Simulation summary

1. Y3Au3Sb4 [I-43d]: HSE06@PBE calculated lowest direct bandgap 1.123 eV
2. MgSn3Zn2O6 (magnesium tin zinc oxide) [Pm, #6], -1.5% (001) biaxial strain: MACE-MPA-0+D3(BJ) (machine-learned potential) mean atomic volume 15 A^3/atom
3. SiO2 [C2/c], -0.8% biaxial strain in the (010) plane: GGA-PBE cell parameter a 8.880 Å, lattice constant b 4.984 Å, unit cell dimension c 8.906 Å, volumetric mass density 2.185 g/cc, mean nearest-neighbour distance 1.630 Å, d_min(O–first shell) 1.623 Å [lab value: unstrained SiO2 (amorphous, fused quartz fiber): density = 2.2 g/cm³]
4. In2CuGeO6 [P-6m2, #187]: GGA-PBE (remark: doubtful) average DOS within approximately ±0.2 eV of the Fermi level 0.512 states/eV per atom
5. TiMnO3-II, +1.5% (0001) biaxial strain: mBJ net magnetic moment μ 0.0 μB per atom
6. RbKLa2Se4 [C2/m]: GGA-PBE mean atomic volume 34 A^3/atom
7. Ni3Si2 (nickel silicide) [P-6m2, #187]: LAK average DOS within approximately ±0.2 eV of the Fermi level 0.437 states/eV per atom
8. SnGeO4 [P21/c, #14], -1.6% (001) biaxial strain: PET-MAD-S 1.6 (machine-learned potential) (remark: without LO-TO splitting) highest phonon wavenumber at q = 0 (without LO–TO splitting) 774 1/cm
9. Mg2Pt intermetallic [P6222, #180]: r²SCAN+rVV10 average DOS within approximately ±0.4 eV of the Fermi level 0.334 states/eV per atom
10. BaCoGe2 (barium cobalt germanide) [Pnma, #62]: GGA-PBE calculated band gap on the k-point mesh, which may exceed the true gap (0 if below 0.1 eV) 0.00 eV
11. MnCoNi6 intermetallic [C2/m, #12], +1% (001) biaxial strain: r²SCAN net magnetic moment μ 1.2 μB per atom
12. PdTeSe [P3m1, #156], (0001) biaxial strain, ε∥ = +3%, ε⊥ = 0: PBE+D3(BJ) mean nearest-neighbour distance 2.648 Å, d_min(Pd–first shell) 2.625 Å, maximum first-shell bond length around palladium 2.695 Å
13. MnCo3 intermetallic [Pm-3m, #221]: GGA-PBEsol (remark: not the ground state; doubtful) average DOS within approximately ±0.2 eV of the Fermi level 1.919 states/eV per atom, average Fermi velocity 2.215 10⁵ m/s, E − E(Pmmm) 44.51 meV per atom
14. TaWMo2 intermetallic [P2/m, #10]: PET-OMAD-S (machine-learned potential) bulk modulus 249 GPa
15. α-Bi2SeO5, -0.8% (001) biaxial strain: PBE+D3(BJ) cell parameter a 11.29 Å, lattice constant b 16.29 Å, unit cell dimension c 5.549 Å, volumetric mass density 7.506 g/cc, mean nearest-neighbour distance 1.953 Å, d_min(Se–first shell) 1.710 Å [lab value: Bi2SeO5 (Aem2): a = 11.425, b = 16.244, c = 5.487 Å (293 K, diffraction, on the paper's own axes)]
16. Al2Ga2SbAs3 [Cm, #8]: GGA-PBE mean atomic volume 25 A^3/atom
17. brucite-type H2CoO2, -0.5% (0001) biaxial strain: r²SCAN (remark: doubtful: the average over energy may be far from the value at the Fermi level itself, and can even change the other way) average DOS within approximately ±0.2 eV of the Fermi level 1.007 states/eV per atom
18. In4AlP5 (indium aluminum phosphide) [R3m, #160], -1% (0001) biaxial strain: DFT-LDA strain-induced change in total energy 2.316 meV per atom, mean in-plane normal stress in the tension-positive convention -1.578 GPa
19. Co2OS [P-4m2, #115], antiferromagnetic order between adjacent (110) planes: PBE+D2 average DOS within approximately ±0.4 eV of the Fermi level 1.224 states/eV per atom, maximum site-projected spin moment 0.002 Bohr magnetons
20. CdZn2O3 [Imm2], +0.75% biaxial strain in the (001) plane: GGA-PBEsol lowest zone-centre optic mode frequency (negative when imaginary) 77.76 1/cm
21. ferroelectric NbLiO3 [R3c, #161], +0.75% (0001) biaxial strain: RPBE (remark: doubtful) effective mass of electrons 1.22 m₀
22. TiTa2NbCo8 intermetallic [R3m, #160], uniaxially strained by +0.8% along [0001]: r²SCAN+rVV10 net magnetic moment μ 0.9 μB per atom
23. TiSi2C3 [P3m1, #156]: PET-OMat-S (machine-learned potential) bulk modulus 183 GPa
24. Ge3Si7 [R3m], on the lattice of Sn3Si7: DFT-LDA calculated electronic band gap 0.5 eV [lab value: Si0.7Ge0.3 (alloy, amorphous): optical gap = 1.5 eV (film, hydrogenated (a-SiGe:H), Tauc plot)]
25. SnSi5N8 [R-3m, #166]: GGA-PBEsol calculated electronic band gap 2.4 eV
26. IrMn intermetallic [C2/m, #12], -1.5% (001) biaxial strain: PET-OMat-S (machine-learned potential) strain-induced change in total energy 1.798 meV per atom, mean in-plane normal stress in the tension-positive convention -1.284 GPa
27. ZrCrN2 (zirconium chromium nitride) [P4/mmm, #123]: GGA-PBEsol mean atomic volume 10 A^3/atom
28. Zn3InGaO6 (zinc indium gallium oxide) [R3m, #160], uniaxially strained by -3% along [0001]: GGA-PBE cell parameter a 3.372 Å, unit cell dimension c 40.79 Å, volumetric mass density 5.913 g/cc, mean nearest-neighbour distance 1.985 Å, d_min(O–first shell) 1.947 Å, maximum first-shell bond length around oxygen 2.218 Å
29. Pt2Ni2GeSi3 [Pm], +0.8% biaxial strain in the (001) plane: GGA-PBEsol mean atomic volume 14 A^3/atom
30. Mg2OsH6 (magnesium osmium hydride) [Fm-3m, #225]: GGA-PBEsol (remark: without LO-TO splitting) highest phonon wavenumber at q = 0 (without LO–TO splitting) 2097 1/cm
31. GaB5P6 [Cm], +1.5% biaxial strain in the (001) plane: MACE-MPA-0 (machine-learned potential) strain-induced change in total energy 5.093 meV per atom, mean in-plane normal stress in the tension-positive convention 4.118 GPa
32. Ag3Cu3Sn2 [Pmm2], +1.5% shear strain between [010] and [100]: PET-OMAD-S (machine-learned potential) strain-induced change in total energy 0.282 meV per atom, shear stress τ 0.427 GPa